Simulation summary

## TaCo3 (I4/mmm), (100) surface, 5.4 Å film
BEEF-vdW results
total magnetic moment per atom: 0.68 μ_B/atom

## ordered In₀.₂₅Al₀.₇₅P₀.₂₅As₀.₇₅ (#156), (112̄0) facet, 6.1 Å thick
PBEsol results
γ_surf: 0.71 J/m2

## Pd₉Au₂Ag intermetallic (#123), neutral Pd vacancy (site 4 of 4), simulation box of 24 atoms
r²SCAN-L results
density of states within about 0.4 eV of the Fermi energy: 1.216 states/eV per atom

## ordered Mg₀.₅Cd₀.₅S₀.₅Se₀.₅ (#8), (010) facet, 10.4 Å thick
vdW-DF-cx results
remark: doubtful: it includes the strain energy of another functional's geometry
γ_surf: 0.52 J/m2

## Ba₂LaPd₄Sn₃ intermetallic (#115), neutral Pd vacancy (site 2 of 3), simulation box of 30 atoms
HSE03 results
density of states within about 0.4 eV of the Fermi energy: 0.537 states/eV per atom

## ordered In₀.₄Ga₀.₆P (#119), (100) facet, 7.9 Å thick
PBEsol results
γ_surf: 0.77 J/m2

## MnIr₂Al₄ intermetallic (#166), (0001) facet, 6.7 Å thick
MVS results
density of states within about 0.2 eV of the Fermi energy: 0.464 states/eV per atom
spin polarization ratio near the Fermi energy: -55.38 %
highest spin magnetic moment among all atomic sites: 3.639 μB

## IrPt₂ intermetallic (#164), (101̄0) facet, 21.5 Å thick
r2SCAN results
density of states within about 0.2 eV of the Fermi energy: 1.390 states/eV per atom

## LaRuSn intermetallic (#12), (001) facet, 9.9 Å thick
PBEsol results
electron work function: 2.89 eV

## Ni₄Cu intermetallic (#87), (110) facet, 7.8 Å thick
vdW-DF-cx results
density of states within about 0.2 eV of the Fermi energy: 1.700 states/eV per atom
spin polarization ratio near the Fermi energy: -77.60 %
highest spin magnetic moment among all atomic sites: 0.654 μB

## Ti2CSb (P63/mmc)
r2SCAN results
E_f: -0.81 eV atom⁻¹

## ScSnO₂ (scandium tin oxide) (#166)
HSE06 results
remark: doubtful: it includes the strain energy of another functional's geometry
E_f: -2.52 eV atom⁻¹

## TaW₃ intermetallic (#71)
PBEsol results
density of states within about 0.2 eV of the Fermi energy: 0.372 states/eV per atom
average Fermi velocity: 7.893 10⁵ m/s

## V₂Ti₂CN₃ (#166)
v2-sregTM results
density of states within about 0.2 eV of the Fermi energy: 0.561 states/eV per atom

## TiNbMo₆ intermetallic (#123)
v2-sregTM results
density of states within about 0.4 eV of the Fermi energy: 0.650 states/eV per atom

## TiTaC₂ (titanium tantalum carbide) (#141), N substituting for C, 1/16 substitution
r²SCAN-L results
remark: doubtful: it includes the strain energy of another functional's geometry
substitution energy: -1.37 eV

## ordered GaP₀.₅As₀.₅ (#6)
r²SCANh results
calculated maximum gap around the Fermi energy: 1.993 eV
calculated energy gap between occupied and unoccupied states: 1.993 eV
measured: GaP0.5As0.5 (alloy, F-43m): band gap 2.0 eV (300 K)

## Cs₂CuAuCl₆ (cesium copper gold chloride) (#139), (100) facet, 3.6 Å thick
PBEsol results
electron affinity (EA): 4.99 eV

## Hf₂TiPd₄As₄ (hafnium titanium palladium arsenide) (#1), neutral antisite Hf on the As sublattice (next to 2 Hf, 4 Pd and 2 Ti), simulation box of 33 atoms
SCAN+rVV10 results
calculated energy gap between occupied and unoccupied states: 0.000 eV

## CsCl-type barium monotelluride, neutral Te vacancy, simulation box of 32 atoms
optB88-vdW results
calculated maximum gap around the Fermi energy: 0.818 eV
calculated energy gap between occupied and unoccupied states: 0.000 eV

## ordered Cd₀.₅Hg₀.₅S₀.₅Se₀.₅ (#156), neutral Se vacancy (site 2 of 3), simulation box of 36 atoms
AM05 results
calculated maximum gap around the Fermi energy: 0.402 eV
calculated energy gap between occupied and unoccupied states: 0.402 eV

## SnZrO₃ (tin zirconium oxide) (#148), atomically thin sheet, 1 ML
HSE06 results
calculated energy gap: 4.15 eV

## YRhPdIn intermetallic (#216), neutral Pd vacancy, simulation box of 32 atoms
r2SCAN results
mean outward NN displacement Δr around the defect: -0.062 Å
maximum atomic displacement in the host lattice: 0.141 Å

## Ru₂BaBP (#107), neutral antisite Ru on the P sublattice, 25-atom host supercell, chemical potentials taken from the elemental phases
HSE06 results
remark: doubtful: it includes the strain energy of another functional's geometry
formation enthalpy: 6.33 eV